Computed values

We ran r2SCAN+D3(BJ) on monoclinic C₁₈H₁₆O₄S₂ [P2₁/c, no. 14] (at 2 GPa) (remark: doubtful: the cell isn't fully relaxed) and found that its volume is 8.8 Å³/atom. Experiment gives C18H16O4S2 (P21/c) at ambient pressure a volume of 10.39 Å³/atom (293 K, diffraction).